Formula & Symmetry & System & Theory & Remark & Cell volume per atom [Å3/atom] & experiment \\
\hline
NbW$_{3}$CN$_{3}$ & Cm, monoclinic & +3% biaxial strain in the (001) plane & MACE-MPA-0 (machine-learned potential) & - & 11 & - \\
Ba$_{4}$Bi$_{2}$O & I4/mmm, tetragonal & - & PBEsol & - & 37 & - \\
MgGe$_{2}$TeO$_{6}$ & Fm-3m, cubic & - & CHGNet 0.3.0 (machine-learned potential) & - & 12 & - \\
CrSi & F-43m, cubic & - & AM05 & - & 20 & CrSi (P213): volume 12.33 Å³/atom (diffraction) \\
CaMg & Imma, orthorhombic & - & MACE-MPA-0 (machine-learned potential) & - & 32 & - \\
LaCu$_{2}$ & P6/mmm, hexagonal & at 2 GPa & PET-OMat-S (machine-learned potential) & - & 20 & LaCu2 (P6/mmm) at ambient pressure: volume 20.76 Å³/atom (diffraction) \\
TiW & Cmmm, orthorhombic & - & PBE & - & 16 & - \\
Cu$_{2}$GeO$_{4}$ & I-42m, tetragonal & - & PBEsol & - & 12 & - \\
Ge3SeTe2 & C2/m & at 4 GPa & PET-OMat-S (machine-learned potential) & - & 24 & - \\
CdHgZn2S4 & P3m1 & +3% biaxial strain in the (0001) plane & PET-OMAD-S (machine-learned potential) & - & 23 & - \\
Hg$_{2}$SeTe & R3m, rhombohedral & at 1.5 GPa & Stillinger-Weber (force field) & - & 30 & - \\
Lu$_{2}$AsPO$_{8}$ & I-4m2, tetragonal & -1.6% biaxial strain in the (100) plane & PBEsol & - & 12 & - \\
Ga$_{2}$Al$_{3}$P$_{3}$As$_{2}$ & R3m, rhombohedral & -1.5% biaxial strain in the (0001) plane & GFN1-xTB (tight binding) & - & 22 & - \\
IrCu$_{2}$Al$_{6}$ & I4/mmm, tetragonal & at 3 GPa & PW91 & - & 16 & - \\
Zr$_{3}$Ti$_{3}$In$_{2}$C$_{2}$ & P-4m2, tetragonal & - & MACE-MPA-0 (machine-learned potential) & - & 17 & - \\
SnMgS$_{2}$ & P4mm, tetragonal & at 2 GPa & rVV10 & - & 24 & - \\
Cd$_{2}$MgN$_{2}$ & I4/mmm, tetragonal & - & MACE-MPA-0 (machine-learned potential) & - & 15 & - \\
Cd$_{2}$SSe & P-6m2, hexagonal & +2.4% biaxial strain in the (0001) plane & SevenNet-0 (machine-learned potential) & - & 23 & - \\
MnFe$_{3}$ & P4/mmm, tetragonal & - & MEAM (force field) & - & 12 & - \\
SiGe & I-4m2, tetragonal & - & r2SCAN & - & 21 & - \\
Sn$_{2}$TiTaO$_{6}$ & P4/mmm, tetragonal & - & PBE & - & 13 & - \\
MgZn$_{2}$O$_{3}$ & Cm, monoclinic & +2.4% biaxial strain in the (100) plane & SevenNet-0 (machine-learned potential) & - & 13 & - \\
B3N2P & Amm2 & - & MACE-MPA-0+D3(BJ) (machine-learned potential) & - & 11 & - \\
CuBiS2 & P3m1 & - & PBEsol & - & 23 & CuBiS2 (Pnma): volume 21.85 Å³/atom (diffraction) \\
BaNaAgSnSe4 & C2 & at 2 GPa & PET-OMat-S (machine-learned potential) & - & 28 & - \\
NiO & Fm-3m & - & r2SCAN & doubtful & 9 & volume 9.08 Å³/atom (diffraction) \\
In$_{6}$P$_{5}$As & R3, rhombohedral & - & GFN1-xTB (tight binding) & - & 27 & - \\
Cd$_{2}$HgS$_{3}$ & P3m1, trigonal & - & LDA & - & 25 & - \\
SnSi$_{11}$ & C222, orthorhombic & -1.6% biaxial strain in the (001) plane & SevenNet-0 (machine-learned potential) & - & 16 & - \\
Hf$_{4}$ZrO$_{10}$ & C2/m, monoclinic & at 10 GPa & PBEsol & - & 10 & - \\
WMoO$_{6}$ & P4mm, tetragonal & - & PBE & - & 14 & - \\
GaAlAsSb & Cm, monoclinic & - & PET-MAD-S 1.6 (machine-learned potential) & - & 26 & - \\